tetragonal RbInTe2 in I4/mcm | r²SCAN+rVV10 | theoretical Eg: 1.39 eV
ZnO in F-43m | PBE0@PBE | theoretical Eg: 3.17 eV [expt.: band gap 3.27 eV (zinc blende)]
zinc-blende AlP in F-43m, -1.5% biaxial strain in the (001) plane | GW (G0W0@PBE) | theoretical Eg: 2.18 eV [expt.: unstrained AlP (zincblende, F-43m): band gap 2.45 eV (298 K, indirect)]
zinc-blende BeS in F-43m | PBE0@PBE | theoretical Eg: 4.72 eV [expt.: band gap 5.5 eV]
InAl3Sb4 in P-43m | GW (G0W0@PBEsol) | theoretical Eg: 1.35 eV
trigonal TiNbCN in P3m1 | WC | theoretical Eg: 0.00 eV
alpha-MgH2 in P42/mnm | PBE+D3(BJ) | theoretical Eg: 3.66 eV
half-Heusler TiNiSn in F-43m | r²SCAN | theoretical Eg: 0.52 eV
cubic ZnTe, ε_biax = -1.5% in the (110) plane | GW (G0W0@PBE) | theoretical Eg: 2.28 eV [expt.: unstrained ZnTe (zinc blende, F-43m): band gap 2.25 eV]
β-LiAl, under uniaxial strain of -1.5% in the [111] direction | GGA-PBE | theoretical Eg: 0.00 eV [expt.: unstrained LiAl (NaTl type, Fd-3m): band gap 0 eV (metallic, no gap)]
hexagonal diamond Si | GW (G0W0@PBE) | theoretical Eg: 0.95 eV [expt.: band gap 1.2 eV (4-layer polytype, optical transmission)]
tetragonal ordered AlP0.5Sb0.5 in P-4m2, 1 GPa | GW (G0W0@LDA) | theoretical Eg: 1.03 eV